{"compound": "Au-Sn-Bi compound Au2SnBi2", "space_group": "P-1", "system": "Cd-for-Au substitution (Cd_Au) (7-fold site), 1 in 12", "method": "DFT-PBEsol", "lattice constant a [Å]": 4.115, "lattice constant b [Å]": 5.934, "lattice constant c [Å]": 10.57, "mean distance from the doped site to its 7 nearest neighbours [Å]": 3.065, "change in volume per atom [%]": -1.213}
{"compound": "BeCd4S2Te3", "space_group": "Cm", "method": "DFT-HSE06", "volume [Å³ per atom]": 28.6}
{"compound": "La-Ag-Zn compound La5Ag2Zn", "space_group": "I4/mcm", "method": "DFT-PBEsol", "density of states within about 0.4 eV of the Fermi level [states/eV per atom]": 1.136}
{"compound": "Nb-Ru-In compound Nb2Ru3In", "space_group": "P4/mmm", "method": "optB86b-vdW", "density of states within about 0.4 eV of the Fermi level [states/eV per atom]": 0.922}
{"compound": "copper cadmium gallium sulfide CuCd2GaS4", "space_group": "Cm", "system": "neutral Cd antisite on the Ga site (Cd_Ga), 32-atom cell, from the pure elements", "method": "PET-OMat-S (machine-learned potential)", "formation energy [eV]": 0.31}
{"compound": "iridium indium bismuth oxide IrIn2BiO8", "space_group": "Cmmm", "system": "(010) face, 10.4 Å film", "method": "DFT-r2SCAN", "remark": "not the ground state", "surface energy [J/m²]": 0.64}
{"compound": "Ge4MoSi4W3", "space_group": "P4mm", "method": "optB88-vdW", "density of states within about 0.4 eV of the Fermi level [states/eV per atom]": 0.197}
{"compound": "CsCuF3", "space_group": "P4/mbm", "method": "PBEsol+DMFT", "calculated band gap [eV]": 4.90}
{"compound": "C3OTi4", "space_group": "R-3m", "system": "(11-20) face, 4.6 Å film", "method": "DFT-r2SCAN", "work function [eV]": 3.71}
{"compound": "Ir-Co-Pt compound Ir2Co4Pt", "space_group": "Imm2", "method": "DFT-r2SCAN", "net magnetic moment [μB per atom]": 1.33}
{"compound": "Ba-Pd-Al compound BaPd2Al", "space_group": "Pmmn", "system": "(100) face, 8.6 Å film", "method": "DFT-PBEsol", "density of states within about 0.2 eV of the Fermi level [states/eV per atom]": 0.468}
{"compound": "Mn-Fe-Pt-Pd compound MnFe8Pt2Pd", "space_group": "Pm", "system": "neutral Fe antisite on the Pt site (Fe_Pt) (next to 11 Fe and 1 Mn), 24-atom cell", "method": "DFT-PBEsol", "remark": "not the ground state", "mean outward shift of the defect site's first shell of neighbours [Å]": -0.042, "largest shift of a host atom [Å]": 0.241}
{"compound": "Hf-Fe-Ga compound Hf3Fe8Ga", "space_group": "Cm", "system": "neutral vacancy on the Fe sublattice (V_Fe) (site 3 of 4), 36-atom cell", "method": "r2SCAN+rVV10", "density of states within about 0.4 eV of the Fermi level [states/eV per atom]": 0.630, "spin polarisation near the Fermi level [%]": -24.16, "net spin moment of the cell [μB]": 44.68, "largest spin moment on one atom [μB]": 2.560}
{"compound": "kesterite-type Cu2GeS4Zn", "system": "Pt-for-Ge substitution (Pt_Ge), 1 in 4", "measured": "undoped Cu2GeS4Zn (I-4): band gap 2.25 eV (single crystal, spectroscopic ellipsometry at room temperature)", "method": "DFT-HSE06", "calculated widest gap near the Fermi level [eV]": 0.847, "calculated gap between filled and empty levels [eV]": 0.000}
{"compound": "CaO6TeZr", "space_group": "P312", "system": "S-for-O substitution (S_O), 1 in 18", "method": "r2SCAN+D3(BJ)-ATM", "substitution energy [eV]": 2.92}
{"compound": "Mg-Zn-Ga compound Mg3Zn8Ga", "space_group": "Cm", "system": "neutral vacancy on the Mg sublattice (V_Mg) (next to 4 Mg and 12 Zn), 36-atom cell, from the pure elements", "method": "DFT-HSE06", "remark": "doubtful: it includes the strain energy of another functional's geometry", "formation energy [eV]": 0.85}
{"compound": "SrSi2-type BaSi2", "system": "Bi-for-Si substitution (Bi_Si), 1 in 32", "method": "r2SCAN+rVV10", "remark": "doubtful: the moment doesn't fit the electron count, so bands are partly filled on this k-mesh", "net spin moment of the cell [μB]": 0.750, "largest spin moment on one atom [μB]": 0.049}
{"compound": "calcium palladium phosphide CaPd4P2", "space_group": "P42/mnm", "method": "DFT-PBEsol", "elastic constant C33 [GPa]": 196.0, "elastic constant C44 [GPa]": 64.26, "Poisson's ratio (Hill average)": 0.369, "longitudinal speed of sound in a polycrystal [km/s]": 5.147, "transverse speed of sound in a polycrystal [km/s]": 2.343, "elastic Debye temperature [K]": 314.2}
{"compound": "Pd2In", "space_group": "Pnma", "system": "(010) surface, 4.2 Å film", "method": "DFT-HSE06", "remark": "doubtful: it includes the strain energy of another functional's geometry", "surface energy [J/m²]": 1.24}
{"compound": "Al2BaO9Sr2Ti", "space_group": "P-3m1", "method": "MACE-MPA-0 (machine-learned potential)", "volume [Å³ per atom]": 12.0}
{"compound": "Ti-Co-Ga compound Ti2CoGa", "space_group": "P4/mmm", "system": "(110) face, 9.8 Å film", "method": "DFT (LDA)", "remark": "doubtful: it includes the strain energy of another functional's geometry", "surface energy [J/m²]": 1.99}
{"compound": "GeNiZr half-Heusler", "method": "r2SCAN+rVV10", "volume [Å³ per atom]": 16.6}
{"compound": "YSc5Ga2O2", "space_group": "Amm2", "method": "DFT-PBEsol", "volume [Å³ per atom]": 16.8}
{"compound": "B7N4P3", "space_group": "Imm2", "method": "r2SCAN+D3(BJ)", "formation energy [eV per atom]": -0.50}